First-principles data

Bi2Te3 [#12]
functional: r²SCAN+rVV10
volume: 35 Å³ per atom
lab value: Bi2Te3 (R-3m): volume 33.87 Å³/atom (diffraction)